First-principles data

When GaN (P-6m2) is calculated with optB88-vdW (remark: without LO-TO splitting), the highest zone-center phonon is 707 cm-1. Experimentally, GaN (F-43m) has a highest zone-centre phonon of 552 cm⁻¹.
We ran SevenNet-l3i5 (machine-learned potential) on VNbWSi6 (P2) (remark: without LO-TO splitting) and found that its highest zone-center phonon is 381 cm-1.
When IrMgAs2 (R3m) is calculated with PET-OMat-S (machine-learned potential) (remark: without LO-TO splitting), the highest zone-center phonon is 254 cm-1.
We ran SevenNet-l3i5 (machine-learned potential) on ZnCdSn2O4 (P4/mmm) (remark: without LO-TO splitting) and found that its highest zone-center phonon is 252 cm-1.
When VTaHfC3 (P3m1) is calculated with PET-OMat-S (machine-learned potential) (remark: without LO-TO splitting), the highest zone-center phonon is 641 cm-1.
We ran DFT (r2SCAN) on marcasite-type RuAs2 (Pnnm) (+1.5% strain applied along the [010] axis) (remark: without LO-TO splitting) and found that its highest zone-center phonon is 296 cm-1.
We ran SevenNet-0 (machine-learned potential) on rock-salt NbC (Fm-3m) (remark: without LO-TO splitting) and found that its highest zone-center phonon is 383 cm-1. In experiments on it, the zone-centre TO phonon is 567 cm⁻¹ (zone-centre optical mode, TO and LO not distinguished).
When tetradymite-type Sb2SeTe2 (R-3m) (+1.5% biaxial strain in the (0001) plane) is calculated with PBE+D3(BJ) (remark: without LO-TO splitting), the highest zone-center phonon is 175 cm-1. Experimentally, unstrained Sb2SeTe2 (rhombohedral tetradymite-type, R-3m) has a highest zone-centre phonon of 168 cm⁻¹ (300 K, polarised micro-Raman).
We ran PET-OMat-S+D3(BJ) (machine-learned potential) on In8Te2Se3S3 (P3m1) (remark: without LO-TO splitting) and found that its highest zone-center phonon is 253 cm-1.
We ran MACE-MPA-0 (machine-learned potential) on MnVZr (Imma) (remark: without LO-TO splitting) and found that its highest zone-center phonon is 264 cm-1.
When CdMnBi2 (P4/nmm) is calculated with PET-OMat-S (machine-learned potential) (remark: not the ground state; without LO-TO splitting), the highest zone-center phonon is 150 cm-1.
When AgScPBr (R3m) (on the lattice of KScPBr) is calculated with DFT-PBE (remark: without LO-TO splitting), the highest zone-center phonon is 301 cm-1.